Crystal	Space group	System	measured	Functional	Remark	Calculated band gap [eV]
CSe2 (carbon diselenide)	P4_2/mnm, #136	at 2 GPa	-	DD-RSH-CAM	-	2.99
Ni8Sn3	C2/m, #12	-	-	hybrid DFT (HSE06)	-	0.00
ZrAgGa	P6_3/mmc, #194	-	-	hybrid DFT (HSE06)	-	0.00
NbRu2Pt	P4/mmm, #123	-	-	DFT-PBEsol	-	0.00
Mg6MnO8	Fm-3m	-	-	vdW-DF-C09	-	2.14
Ba2AlSnAs	P21/m	on the lattice of Ba2GaSnAs	-	hybrid DFT (HSE06)	-	0.46
Ti3Cu2In3	P-62m, #189	(0001) biaxial strain, ε = -0.8%	-	hybrid DFT (HSE06)	-	0.00
Pb2OF2	P42/nmc	-	-	PBE0@PBE	-	4.51
CdI3	C2, #5	(100) biaxial strain, ε = +2.4%	-	hybrid DFT (HSE06)	-	2.81
V2RhCo	P4/mmm, #123	-	-	SCAN	-	0.00
SiHBr3	P6_3, #173	at 2 GPa	-	DFT (LDA)	-	4.24
Co2NbGe2	I4/mmm, #139	-	-	rev-vdW-DF2	-	0.00
wolframite-type gallium tantalate	P2/c, #13	-	band gap = 4.61 eV (powder, diffuse reflectance)	RS-DDH	-	5.41
PtCu6	Fmmm, #69	-	-	DFT-PBEsol	-	0.00
Cd5Mg2Te7	R3m, #160	-	-	EV93	-	1.57
Zr2VRh3	Immm, #71	-	-	DFT (r2SCAN)	-	0.00
GaInAl2N4	C2/m, #12	+0.75% uniaxial deformation along [001]	-	hybrid DFT (HSE06)	-	3.40
V2AuAl	I4/mmm, #139	lattice parameters set to Ta2AuAl values	-	rSCAN	-	0.00
LiTaO2	R3m, #160	-	-	hybrid DFT (HSE06)	-	2.58
C12H10O2	P21/c	-	-	HISS	-	3.71
Bi2GeO5	Cmc2_1, #36	-	Bi2GeO5 (orthorhombic, Cmc21): optical gap = 3.35 eV (powder, nanostructure, from absorption edge near 370 nm, nanosheet microflowers, UV-vis diffuse reflectance)	vdW-DF2	-	2.47
TiPt3Au2	Cmmm, #65	-	-	HISS	-	0.00
Cd3Zn5S6Te2	P3m1, #156	-	-	vdW-DF2	doubtful: the gap is so narrow that the bands may be crossed or inverted	0.11
UFe2P2	P4/nmm, #129	under biaxial strain of +1.5% in the (001) plane, other dimensions fixed	-	PBEsol+SOC	-	0.00